Calculated properties

| Formula | Symmetry | Functional | Bulk modulus K [GPa] | experimental value |
|---|---|---|---|---|
| RbScHf3N5 | #160 | r2SCAN meta-GGA | 170 | - |
| EuMg3(BF4)8 | #2 | r²SCAN+rVV10 | 24 | - |
| Sr2Bi2W3SiO16 | #81 | r²SCAN+rVV10 | 92 | - |
| BaLa2O4 | #156 | r²SCAN+rVV10 | 108 | - |
| HfTeO5 | #2 | r2SCAN meta-GGA | 126 | - |
| RbSc3Zr4B12O2 | P-6m2 | r2SCAN meta-GGA | 190 | - |
| Mg3BN3 | #194 | r²SCAN+rVV10 | 110 | - |
| GeTeSe | #81 | r²SCAN+rVV10 | 21 | - |
| TaNi2Be | P63/mmc | DFT (PBEsol) | 215 | - |
| ordered Sn0.25Ge0.75Se2O6 | #14 | r²SCAN+rVV10 | 62 | - |
| CsSc2W6Si6N18 | #12 | r2SCAN meta-GGA | 82 | - |
| Ni2Pt | #63 | r2SCAN meta-GGA | 229 | - |
| Ni2Cu2Zn3Ge | Pmmn | r²SCAN+rVV10 | 156 | - |
| ordered Hf0.25Ti0.75O2 | #2 | r²SCAN+rVV10 | 182 | - |
| RaSn12Te13 | #148 | r²SCAN+rVV10 | 40 | - |
| Mg2TlSn2As5 | #1 | r2SCAN meta-GGA | 51 | - |
| Ge39TcTe8Se32 | #1 | r2SCAN meta-GGA | 20 | - |
| LuZrN2 | #51 | r2SCAN meta-GGA | 224 | - |
| Ti17Ru31Ge16 | #217 | r2SCAN meta-GGA | 244 | - |
| HfB2O5 | #60 | r2SCAN meta-GGA | 83 | HfB2O5 (P21/c): bulk modulus 223 GPa (single crystal, synchrotron single-crystal X-ray diffraction in a diamond anvil cell) |
| In2V3Cl8 | #194 | r²SCAN+rVV10 | 26 | - |
| MgNiIr5CdB2 | Cmmm | r2SCAN meta-GGA | 239 | - |
| SrPt3O6 | #65 | r2SCAN meta-GGA | 201 | - |
| Na3LuBi2Te6 | C2/m | r²SCAN+rVV10 | 33 | - |